{"formula": "pyrite-type OsS2", "xc": "PET-OMat-S (machine-learned potential)", "lowest zone-centre optic mode frequency (negative when imaginary) [cm⁻¹]": 114.3}
{"formula": "Sr2TiMnO6", "sg": "Fm-3m", "case": "+1.8% shear strain between [001] and [110]", "xc": "LDA", "highest spin moment of any atom [μ_B]": 2.497, "ΔE vs. the undeformed cell [meV atom⁻¹]": 1.371, "tangential stress [GPa]": 2.238}
{"formula": "Zr5CN4", "sg": "I4/m", "xc": "PBE", "remark": "doubtful: it includes the strain energy of another functional's geometry", "ΔEf [eV/atom]": -1.6}
{"formula": "rhombohedral Bi2Te2S", "sg": "#166", "xc": "HSE06", "calculated direct gap Eg,dir [eV]": 0.436, "experiment": "band gap 0.22 eV (polycrystal, from the Seebeck coefficient against temperature)"}